[rev-vdW-DF2] tetragonal NiB [I4_1/amd, No. 141]: ΔEf = -0.23 eV atom⁻¹ [measured: NiB (Cmcm): formation enthalpy -46 kJ/mol, or -0.2384 eV/atom (quoted from thermochemical reference data)]
[HISS] monoclinic RhMg2 [C2/m, No. 12]: density of states within about 0.4 eV of the Fermi energy = 0.242 states/eV per atom
[Stillinger-Weber (force field)] orthorhombic ordered Cd0.25Zn0.75Se0.25S0.75 [Amm2, No. 38]: bulk elastic modulus = 80 GPa
[DFT (PBEsol)] trigonal PbCa2S3 [P-3m1, No. 164]: θD from the mean sound velocity = 331.1 K
[r2SCAN meta-GGA] BaSrAl4O8 [P1]: ΔEf = -3.31 eV atom⁻¹
[DFT-LDA] tetragonal ordered MgSn0.5Si0.5As2 [I-4, No. 82]: calculated Eg = 1.08 eV
[HSE12] orthorhombic AlFe2Zr2 [Immm, No. 71], under uniaxial strain of +1.5% in the [100] direction: volume = 16.0 A^3/atom
[SCAN] trigonal InBaSiH [P3m1, No. 156], fixed BaInGeH cell: calculated lowest direct bandgap = 0.831 eV
[MS2] rhombohedral ordered Ga0.8Al0.2P0.4As0.6 [R3m, No. 160] (remark: doubtful: it includes the strain energy of another functional's geometry): ΔEf = -0.44 eV atom⁻¹
[HISS] TaIrRuAl [R3m]: volume = 14.5 A^3/atom
[DD-r2SCANH] Mg2CuAlSe4 [I-42m], +3% biaxial strain in the (100) plane, other dimensions held: calculated lowest direct bandgap = 3.017 eV
[r2SCAN meta-GGA] Al4GeO8 [C2/m], -1% uniaxial strain along [100]: lattice parameter along the a axis = 11.61 Å, cell parameter along the b axis = 2.918 Å, unit-cell edge length c = 9.139 Å, density ρ = 4.008 g/cm³, avg. NN distance rNN = 1.793 Å, distance from aluminum to the closest atom in its first coordination shell = 1.741 Å [measured: unstrained Al4GeO8 (phase not stated): density 3.63 g/cm³]
[PET-MAD-S 1.6 (machine-learned potential)] trigonal LaCaNaH6 [P3, No. 143]: C44 = 37.49 GPa, Poisson's ratio (Voigt–Reuss–Hill average) = 0.168, longitudinal wave speed cL in a polycrystal = 5.174 km s⁻¹, isotropic aggregate VS = 3.269 km s⁻¹, θD from the mean sound velocity = 458.6 K
[DFT (PBEsol)] WNi4 [I4/m], +1.2% uniaxial strain along [110]: lowest optical phonon frequency at Γ (imaginary shown as negative) = 179.8 1/cm
[PET-OMAD-S (machine-learned potential)] orthorhombic ordered Mg0.5Cd0.5Se0.5Te0.5 [I2_12_12_1, No. 24]: bulk elastic modulus = 42 GPa
[r2SCAN meta-GGA] beta1-Cu3Al [Fm-3m], -0.75% uniaxial strain along [111]: density of states within about 0.2 eV of the Fermi energy = 0.255 states/eV per atom, ⟨vF⟩ = 12.22 10⁵ m/s, strain energy = 0.614 meV/atom, applied uniaxial stress (σ > 0 for tension) = -2.241 GPa
[DFT-LDA] rhombohedral GaZr2P [R-3m, No. 166]: density of states within about 0.2 eV of the Fermi energy = 0.332 states/eV per atom, ⟨vF⟩ = 3.525 10⁵ m/s
[PBEsol+DMFT] cubic In2MoNaF6 [Fm-3m, No. 225]: calculated Eg = 2.94 eV
[DFT (PBEsol)] cubic Cs2GeF6 [Fm-3m, No. 225]: volume = 19.9 A^3/atom [measured: volume 20.18 Å³/atom (diffraction)]
[DFT (PBEsol)] monoclinic CdPb3Se4 [C2/m, No. 12], -1.5% (010) biaxial strain (remark: doubtful): average high-frequency dielectric constant = 19.80, n∞ (orientational average) = 4.449
[GFN1-xTB (tight binding)] tetragonal ordered PbS0.2Se0.6Te0.2 [I4mm, No. 107], under uniaxial strain of -2.25% in the [001] direction: volume = 26.8 A^3/atom
[r2SCAN+SOC] tetragonal TiNbSi [I4/mmm, No. 139]: volume = 15.7 A^3/atom
[PET-OMat-S (machine-learned potential)] trigonal MgCd5S4Te2 [P3m1, No. 156]: volume = 28.8 A^3/atom
[r2SCAN meta-GGA] tetragonal LaAsO4 [I4_1/a, No. 88], P = 1.5 GPa: lowest optical phonon frequency at Γ (imaginary shown as negative) = 112.8 1/cm, average high-frequency dielectric constant = 3.735, n∞ (orientational average) = 1.933, Δn (ne − no) = -0.014